Calculated properties

[PBE] zinc-blende cadmium(II) sulfide in F-43m, (110) facet, film 4.2 angstroms in thickness: EA = 3.91 eV [expt.: CdS (P63mc): electron affinity 4.8 eV (single crystal, photoemission)]
[HSE06@PBE] MoSTe in Cm, 2D sheet, 1 monolayer: EA = 3.56 eV
[PBEsol] Ga2In2PAs3 in Cm, (010) facet, film 6.2 angstroms in thickness: EA = 4.75 eV
[vdW-DF-C09] HfSnO4 in Pnc2, (010) surface, 4.9 Å film: EA = 5.37 eV
[HSE06@PBE] BiSbTe3 in R3m, 2D sheet, 2L (remark: doubtful): EA = 4.23 eV
[r2SCAN] monoclinic hafnium dioxide, (010) facet, film 10.4 angstroms in thickness: EA = 1.55 eV [expt.: HfO2 (phase not stated): electron affinity 2.5 eV]
[r2SCAN] MgTe (magnesium telluride), (10-10) slab, ca. 7 Å thick, outermost tellurium exchanged for selenium: EA = 3.68 eV
[PBE] HfZrO4 in Pmmn, (010) surface, 7.2 Å film: EA = 2.34 eV
[RPBE] PbSiCTe in R3m, 2D sheet, 2L (remark: doubtful): EA = 3.72 eV
[HSE06] ordered Si0.5Ge0.5 in Amm2, (010) facet, H-terminated 13.9 Å slab: EA = 3.31 eV
[PBE] ordered Sc0.5Al0.5N in P3m1, (11-20) facet, film 10.0 angstroms in thickness: EA = 2.09 eV
[LDA] GeCrTe3 in R-3, 2D sheet, 2L: EA = 4.92 eV
[HSE06@PBE] corundum-type gallia, (0001) facet, film 9.0 angstroms in thickness: EA = 3.62 eV [expt.: Ga2O3 (C2/m): electron affinity 4 eV]
[r2SCAN] AlIn2PAs2 in Cm, (010) facet, film 6.3 angstroms in thickness: EA = 4.57 eV
[PBEsol] cubic germanium(II) telluride, (100) facet, film 6.0 angstroms in thickness (remark: doubtful: the cells may differ in a second way, such as a distortion that only some of them made, so their differences needn't come from the stated change): EA = 3.49 eV [expt.: GeTe (R3m): electron affinity 4.2 eV (2e+20 carriers per cm³, from Al-Al2O3-GeTe junction, tunnelling)]
[HSE03] Sn2ZrS6, 2D sheet: EA = 5.53 eV